Calculated properties

1. ZnCdSe₂ [R3m], +2% in-plane biaxial strain, (0001)-oriented (pseudocubic {111}): PBE0@PBE computed widest band gap in the vicinity of the Fermi level 2.478 eV, computed energy of the lowest unoccupied state relative to the highest occupied state 2.478 eV [measured: unstrained ZnCdSe2 (alloy, F-43m): band gap 2.1 eV (experimental value quoted from Adachi's 2009 compilation)]
2. ZrHf₃O₈ [I-42m]: mBJ computed widest band gap in the vicinity of the Fermi level 5.702 eV, computed energy of the lowest unoccupied state relative to the highest occupied state 5.702 eV
3. MoZrLi₂O₆ [R3], neutral antisite zirconium on the molybdenum sublattice (Zr_Mo), 40 atoms/cell: DFT-PBE computed widest band gap in the vicinity of the Fermi level 2.713 eV, computed energy of the lowest unoccupied state relative to the highest occupied state 0.000 eV
4. H₄CoO₂Cl₂ [C2/m], tellurium substitutional on chlorine (Te_Cl), doped with 12.5% tellurium: DFT-HSE06 (remark: doubtful) computed widest band gap in the vicinity of the Fermi level 1.609 eV